Calculated properties

According to HSE06, the Ni-Cu compound NiCu (Pm-3m, cubic) has an average DOS within approximately ±0.2 eV of the Fermi level of 0.506 states/eV per atom, a degree of spin polarisation around E_F of -53.31 % and a largest on-site spin moment of 0.748 Bohr magnetons.
According to HSE06, the Ti-Mo compound Ti4Mo (R-3m, rhombohedral) has an elastic constant C33 of 266.1 GPa, an elastic constant C44 of 45.40 GPa, a ν (Hill average) of 0.341, a polycrystalline longitudinal elastic wave velocity v_l of 6.071 km s⁻¹, a speed of sound (shear waves, polycrystal) of 2.979 km s⁻¹ and a Debye temperature derived from elastic moduli of 390.6 K. In experiments on Ti0.8Mo0.2 (alloy, bcc (β), Im-3m), the Debye temperature is 305 K (calorimetric, low-temperature specific heat).
At the rVV10 level, ReHfS2Se2 (P-3m1, trigonal) shows a V/N of 22 Å³/atom.
According to vdW-DF-C09, the nickel titanium telluride NiTi2Te4 (C2/m, monoclinic) has a formation enthalpy of -0.5 eV atom⁻¹.
According to optB88-vdW, PdSe2 (P21/c) (-1% biaxial strain in the (010) plane) (remark: doubtful: so small a gap may close between the k-points) has a calculated bandgap of 0.1 eV. As measured, unstrained PdSe2 (layered pentagonal, Pbca) has a band gap of 0.5 eV (optical transmission and reflection).
At the PBEsol level, RuCo3NiAg3 (P1) (P1 order with 53% unlike pairs) shows a V/N of 13 Å³/atom.
According to LDA, MgZn4STe4 (I-4m2) (+4.5% uniaxial strain along [110]) has a directionally averaged hole effective mass (harmonic mean) of 0.226 mₑ.
According to rVV10, the vanadium molybdenum telluride V2MoTe6 (C2/m, monoclinic) (uniaxial [100] strain of +1.5%) has a V/N of 26 Å³/atom.